DFT results

[rVV10] SnS [P63/mmc]: volume = 26.0 Å³/atom [lab value: SnS (Pnma): volume 24.54 Å³/atom (diffraction)]
[PBEsol] Mg3Sb2P4 [P-43m], +3.6% biaxial strain in the (001) plane: volume = 26.0 Å³/atom
[SevenNet-l3i5 (machine-learned potential)] CuRu3 [R-3m, rhombohedral]: volume = 13.8 Å³/atom
[LDA] Hf3ZrO8 [Pmm2], -0.5% uniaxial strain along [001]: volume = 10.6 Å³/atom
[SevenNet-l3i5 (machine-learned potential)] Cd4SSeTe2 [P3m1, trigonal], P3m1-ordered, unlike-pair fraction 30%: volume = 32.1 Å³/atom
[PBEsol] Sr2HfZrO6 [I4/m, tetragonal]: volume = 13.6 Å³/atom
[CHGNet 0.3.0 (machine-learned potential)] CrSi [P213], +1.5% uniaxial strain along [111]: volume = 12.2 Å³/atom [lab value: unstrained CrSi (P213): volume 12.33 Å³/atom (diffraction)]
[optB88-vdW] Pt7Si4 [Imm2, orthorhombic], under an applied pressure of 8 GPa: volume = 14.8 Å³/atom
[PBEsol] ordered CdSe0.5Te0.5 [R3m, rhombohedral]: volume = 31.2 Å³/atom
[PET-OMat-S (machine-learned potential)] AlB2-type niobium diboride [P6/mmm, hexagonal], ε_[1-100] = +0.5%, uniaxial: volume = 9.4 Å³/atom
[PBE+D3(BJ)] TiSn3S2Se6 [P3m1, trigonal], under an applied pressure of 3 GPa: volume = 22.1 Å³/atom
[PBE] ordered Sn0.2Ge0.6Si0.2 [R3m, rhombohedral]: volume = 25.7 Å³/atom